Compound & Symmetry & Method & Result & experiment \\
\hline
reidite (O4SiZr) & I41/a, No. 88 & r²SCAN & E_form -3.4 eV/atom & O4SiZr (phase not stated): formation enthalpy = -3.517 eV/atom (298 K) \\
inverse perovskite InNSc3 & - & r²SCAN & E_form -1.3 eV/atom & - \\
half-Heusler AlGeLi & - & r²SCAN & E_form -0.4 eV/atom & - \\
NaCl-type SbTh & - & r²SCAN+rVV10 & atomic volume 32 Å3/atom & volume = 31.52 Å³/atom (diffraction) \\
ZrRhSb & F-43m & HSE06+D3 & calculated bandgap energy 1.6 eV & - \\
F6MgZr & Fm-3m, No. 225 & r²SCAN & calculated density 3.00 g/cm^3; decomposition energy (negative if stable) -3 meV/atom; crystal binding energy relative to isolated atoms 5.55 eV/atom & - \\
ErH3Ni & Pm-3m, No. 221 & r²SCAN & E_form -0.5 eV/atom & - \\
Tl2HgSnTe4 & I-42m & HSE06 & calculated smallest direct gap 0.81 eV & - \\